DFT results

TbPt2In [P63/mmc, hexagonal] | GGA-PBEsol | lattice parameter a 4.535 angstrom | lattice constant c 8.861 angstrom | density 13.97 g/cm³ | average nearest-neighbor distance ⟨d_NN⟩ 2.797 angstrom | shortest interatomic distance 2.737 angstrom
BaMgAuZn [R3m, rhombohedral] | r²SCAN | lattice parameter a 4.704 angstrom | lattice constant c 17.16 angstrom
Sn2WMo2S10 [P1, triclinic] | r²SCAN+rVV10 | lattice parameter a 5.675 angstrom | b 6.440 angstrom | lattice constant c 9.159 angstrom
Hf2Nb2VC5 [R3m, rhombohedral], W_{V} center, 1/4 substitution | r²SCAN | lattice parameter a 3.185 angstrom | lattice constant c 38.71 angstrom | average bond length at the dopant site (6 nearest neighbors) 2.190 angstrom | change in average atomic volume 0.656 %
Ta2ZnBr6 [C2/m, monoclinic] | r²SCAN+D3(BJ) | lattice parameter a 14.79 angstrom | b 3.538 angstrom | lattice constant c 8.915 angstrom | density 6.906 g/cm³ | average nearest-neighbor distance ⟨d_NN⟩ 2.580 angstrom | β (conventional cell) 110.9 degrees
U3Si [I4/mcm, tetragonal] | r²SCAN | lattice parameter a 5.956 angstrom | lattice constant c 8.538 angstrom | density 16.28 g/cm³ | average nearest-neighbor distance ⟨d_NN⟩ 2.860 angstrom | shortest interatomic distance 2.821 angstrom [observed: a = 6.03, c = 8.7 Å (SiU3 type), density 15.58 g/cm³ (body-centered tetragonal, X-ray diffraction)]
MnCoO4 [Imma, orthorhombic], Cr_{Mn} center, 1/4 substitution | r²SCAN | lattice parameter a 5.587 angstrom | b 5.707 angstrom | lattice constant c 7.908 angstrom | average bond length at the dopant site (6 nearest neighbors) 1.912 angstrom | change in average atomic volume 0.542 %
Cu2HgSiS4 [Pmn21] | r²SCAN | lattice parameter a 7.610 angstrom | b 6.448 angstrom | lattice constant c 6.265 angstrom [observed: a = 7.592, b = 6.484, c = 6.269 Å (cell quoted from ICSD entry 627928, on the paper's own axes)]
Pb3SnSe2Te2 [P4mm, tetragonal], Sb_{Sn} center, 1/4 substitution | r²SCAN+rVV10 | lattice parameter a 4.438 angstrom | lattice constant c 12.77 angstrom | average bond length at the dopant site (6 nearest neighbors) 3.111 angstrom | change in average atomic volume -0.306 %
HfRh2Co [P4/mmm, tetragonal] | r²SCAN | lattice parameter a 4.033 angstrom | lattice constant c 3.618 angstrom
BeCdSn2P4 [I-4, tetragonal] | r²SCAN | lattice parameter a 5.637 angstrom | lattice constant c 11.35 angstrom | density 4.446 g/cm³ | average nearest-neighbor distance ⟨d_NN⟩ 2.335 angstrom | avg. distance from Sn to its 4 NNs 2.526 angstrom
Rh5CuAl6 [Immm, orthorhombic] | r²SCAN | lattice parameter a 4.237 angstrom | b 5.856 angstrom | lattice constant c 12.77 angstrom | density 7.756 g/cm³ | average nearest-neighbor distance ⟨d_NN⟩ 2.568 angstrom | shortest interatomic distance 2.564 angstrom